First-principles data

LiAuCa (Imm2, #44), pressurized to 6 GPa
functional: r2SCAN+SOC
near-Fermi-level density of states (DOS, window half-width ≈ 0.2 eV): 0.435 states/eV per atom

YRuP (P-62m)
functional: optB88-vdW
near-Fermi-level density of states (DOS, window half-width ≈ 0.2 eV): 0.292 states/eV per atom

SrMgPd2Zn2 (P-3m1)
functional: r2SCAN+SOC
near-Fermi-level density of states (DOS, window half-width ≈ 0.2 eV): 0.404 states/eV per atom

Zn₃Pd₂Sc (P6/mmm, #191)
functional: r²SCAN
near-Fermi-level density of states (DOS, window half-width ≈ 0.2 eV): 0.545 states/eV per atom
isotropically averaged Drude plasma energy: 6.114 eV
intraband plasma frequency ω_p (E ∥ ab): 5.438 eV
bare c-axis plasma frequency ω_p,c: 7.279 eV
direction-averaged resistivity scaling figure of merit (ρ_0λ): 9.512 10⁻¹⁶ Ω m²
product of resistivity and electron mean free path in the ab plane: 11.01 10⁻¹⁶ Ω m²

Heusler FeCo2Ge (Fm-3m), +1.6% uniaxial strain along [111], other dimensions held
functional: AM05+SOC
near-Fermi-level density of states (DOS, window half-width ≈ 0.2 eV): 1.071 states/eV per atom
largest atomic spin magnetic moment: 2.812 μ_B
maximum on-site orbital magnetic moment (absolute value): 0.074 μ_B

RhCoZr₂ (P4/mmm, #123)
functional: DFT-LDA
near-Fermi-level density of states (DOS, window half-width ≈ 0.2 eV): 1.095 states/eV per atom
Fermi velocity averaged over the Fermi surface: 3.859 10⁵ m/s
largest atomic spin magnetic moment: 0.000 μ_B

InP (P-6m2)
functional: TPSS
near-Fermi-level density of states (DOS, window half-width ≈ 0.2 eV): 0.493 states/eV per atom
Fermi velocity averaged over the Fermi surface: 8.350 10⁵ m/s
energy relative to zinc blende: 351.0 meV/atom

In₂SbSe (P4/mmm, #123)
functional: HSE
near-Fermi-level density of states (DOS, window half-width ≈ 0.2 eV): 0.295 states/eV per atom
Fermi velocity averaged over the Fermi surface: 10.07 10⁵ m/s

rutile molybdenum(IV) oxide (P4₂/mnm, #136)
functional: HSE
near-Fermi-level density of states (DOS, window half-width ≈ 0.2 eV): 0.075 states/eV per atom
electron spin polarization in an energy window around E_F: 100 %
largest atomic spin magnetic moment: 1.354 μ_B

RuB2-type osmium diboride, biaxial ε_∥ = +1%, (001) plane
functional: HSEsol
near-Fermi-level density of states (DOS, window half-width ≈ 0.2 eV): 0.132 states/eV per atom
ΔE vs. the undeformed cell: 4.138 meV/atom
direction-averaged in-plane stress σ_ip (positive for tension): 7.227 GPa

gupeiite (triiron silicide), -0.8% [001] uniaxial strain
functional: MVS
near-Fermi-level density of states (DOS, window half-width ≈ 0.2 eV): 0.747 states/eV per atom
Fermi velocity averaged over the Fermi surface: 3.974 10⁵ m/s
electron spin polarization in an energy window around E_F: -53.36 %
largest atomic spin magnetic moment: 2.717 μ_B
observed: unstrained Fe3Si (Fm-3m): ordered moment = 1.2 μB (for Fe)

Pt2SSe2Te (P3m1)
functional: r2SCAN+rVV10
near-Fermi-level density of states (DOS, window half-width ≈ 0.2 eV): 0.242 states/eV per atom

Ti₅HfC₃ (P31m, #157)
functional: HSE
near-Fermi-level density of states (DOS, window half-width ≈ 0.2 eV): 0.414 states/eV per atom

cubic titanium(IV) carbide, +1.5% uniaxial deformation along [001], cell otherwise fixed
functional: DFT-LDA
near-Fermi-level density of states (DOS, window half-width ≈ 0.2 eV): 0.147 states/eV per atom
ΔE vs. the undeformed cell: 3.807 meV/atom
axial stress under uniaxial loading (tensile positive): 8.209 GPa

Hf₂OS (P6₃/mmc, #194)
functional: SOGGA
near-Fermi-level density of states (DOS, window half-width ≈ 0.2 eV): 0.347 states/eV per atom

RuZr₂HfN₄ (P6̄m2, #187)
functional: r2SCAN+SOC
near-Fermi-level density of states (DOS, window half-width ≈ 0.2 eV): 0.459 states/eV per atom

MnPdLaGe₂ (I4̄m2, #119)
functional: GGA-PBEsol
near-Fermi-level density of states (DOS, window half-width ≈ 0.2 eV): 0.510 states/eV per atom
electron spin polarization in an energy window around E_F: -1.41 %
G_VRH: 51.07 GPa
polycrystalline Young's modulus (Hill): 132.2 GPa
elastic tensor component C11: 175.6 GPa
elastic tensor component C12: 59.29 GPa

IrRh2Pt (I-4m2)
functional: DFT-LDA
near-Fermi-level density of states (DOS, window half-width ≈ 0.2 eV): 1.253 states/eV per atom
Fermi velocity averaged over the Fermi surface: 4.340 10⁵ m/s

NbW₂Sb (P4₂/mmc, #131), cell parameters taken from Ta₂NbSb
functional: SCAN
near-Fermi-level density of states (DOS, window half-width ≈ 0.2 eV): 0.582 states/eV per atom

Pt₂TiSe₃Te₃ (P3m1, #156), cell parameters taken from HfPt₂Se₃Te₃
functional: DFT-LDA
near-Fermi-level density of states (DOS, window half-width ≈ 0.2 eV): 0.346 states/eV per atom

IrNbTa₂ (P4/mmm, #123)
functional: HSE
near-Fermi-level density of states (DOS, window half-width ≈ 0.2 eV): 0.469 states/eV per atom
Fermi velocity averaged over the Fermi surface: 5.165 10⁵ m/s

Y3O (R-3c)
functional: GGA-PBEsol
near-Fermi-level density of states (DOS, window half-width ≈ 0.2 eV): 1.054 states/eV per atom

vanadium diboride (VB₂) (R3̄m, #166), -0.8% [0001] uniaxial strain
functional: GGA-PBEsol
near-Fermi-level density of states (DOS, window half-width ≈ 0.2 eV): 0.186 states/eV per atom
ΔE vs. the undeformed cell: 1.005 meV/atom
axial stress under uniaxial loading (tensile positive): -4.993 GPa

corundum-type V2O3 (R-3c), -3.6% biaxial strain in the (10-10) plane
functional: OFR2
near-Fermi-level density of states (DOS, window half-width ≈ 0.2 eV): 0.466 states/eV per atom
electron spin polarization in an energy window around E_F: 77.58 %
largest atomic spin magnetic moment: 1.861 μ_B
observed: unstrained V2O3 (R-3c): ordered moment = 1.2 μB (for V)